Simulation summary

- R-diniobium pentoxide, +1.5% uniaxial strain along [010]: HSE06@PBE computed band-gap energy 4.02 eV; vs experiment: unstrained Nb2O5 (orthorhombic T-phase, Pbam): band gap = 3.42 eV (powder, UV-vis spectroscopy)
- As2MoRbRu (space group I-4m2), +2.4% uniaxial strain along [110], other dimensions held: PET-OMAD-S (machine-learned potential) ΔE vs. the undeformed cell 4.824 meV per atom, uniaxial stress σ (positive in tension) 2.702 GPa
- cubic perovskite PbSnO3 (space group Pm-3m): MS2 computed band-gap energy 2.03 eV; vs experiment: PbSnO3 (Fd-3m): band gap = 2.8 eV (powder, UV-vis diffuse reflectance)
- ordered Sn0.2Si0.8C (space group P3m1): GLLB-SC reciprocal of the direction-averaged inverse hole effective mass 0.601 m0